Simulation summary

Within r²SCAN, Mo<sub>4</sub>Ir<sub>5</sub>Ge (P2<sub>1</sub>/c) is found to have a formation energy of -0.27 eV/atom.
Within r²SCAN, VMn<sub>5</sub>C<sub>2</sub> (P2<sub>1</sub>/m) is found to have a volume of 10.5 A^3/atom.
CuNi<sub>2</sub>PtO<sub>5</sub> (Cm) was studied in r2SCAN+U (remark: the magnetic order is undecided), where its net magnetic moment μ equals 0.21 μB per atom.
Within HSE06, BiS<sub>2</sub> (bismuth disulfide) (Cmc2<sub>1</sub>) is found to have a calculated band gap of 1.52 eV. In the lab, BiS2 (C2/m) shows an optical gap of 1.1 eV (at an unstated temperature, by UV-Vis-NIR spectroscopy).
Ti<sub>4</sub>Cr<sub>2</sub>InGe (P-4m2) was studied in r²SCAN, where its shear modulus G equals 56 GPa and its Young's modulus E equals 142 GPa.
Within r2SCAN+rVV10, AgMo(PO<sub>4</sub>)F<sub>2</sub> (P2<sub>1</sub>2<sub>1</sub>2<sub>1</sub>) is found to have a density of 4.94 g/cm^3, a ΔE vs. competing phases of 72 meV per atom and a cohesive energy (E<sub>coh</sub>) of 4.96 eV/atom.
ZrTa2Zn (P4/nmm) (no spin) was studied in r²SCAN, where its formation energy equals -0.06 eV/atom.
MnSb<sub>2</sub>Se<sub>5</sub> (P-1) was studied in r2SCAN+rVV10, where its density equals 5.63 g/cm^3, its ΔE vs. competing phases equals 25 meV per atom, its cohesive energy (E<sub>coh</sub>) equals 3.23 eV/atom and its DOS at the Fermi level equals 0.10 per eV per atom.
Within r²SCAN, Nd2Mn2AlGeSi2 (Amm2) is found to have a formation energy of -0.66 eV/atom.
SrZn2AsP (P21/m) was studied in r²SCAN, where its density equals 5.03 g/cm^3, its ΔE vs. competing phases equals 3 meV per atom and its cohesive energy (E<sub>coh</sub>) equals 3.02 eV/atom.
SnSe3 (P-3m1) was studied in r2SCAN+rVV10, where its formation energy equals -0.28 eV/atom.
Ta2VO6 (P42/mnm) was studied in spin-polarised G₀W₀@HSE06, where its energy of the lowest unoccupied d state relative to the CBM (G0W0 on HSE06) equals 0.00 eV.
Within r2SCAN+rVV10, BiIn<sub>3</sub>Te<sub>6</sub> (R-3m) is found to have a volume of 34.6 A^3/atom.
SrCaLu<sub>2</sub>O<sub>5</sub> (Cmcm) was studied in r²SCAN, where its density equals 7.28 g/cm^3 and its cohesive energy (E<sub>coh</sub>) equals 6.49 eV/atom.
BaAlSn<sub>3</sub> (I4mm) was studied in r²SCAN, where its density equals 5.81 g/cm^3, its ΔE vs. competing phases equals 58 meV per atom, its cohesive energy (E<sub>coh</sub>) equals 3.44 eV/atom and its DOS at the Fermi level equals 0.34 per eV per atom.
Within r2SCAN+rVV10, Zn<sub>2</sub>Al<sub>2</sub>PN<sub>5</sub> (Pc) is found to have a density of 4.58 g/cm^3, a ΔE vs. competing phases of -27 meV per atom and a cohesive energy (E<sub>coh</sub>) of 4.90 eV/atom.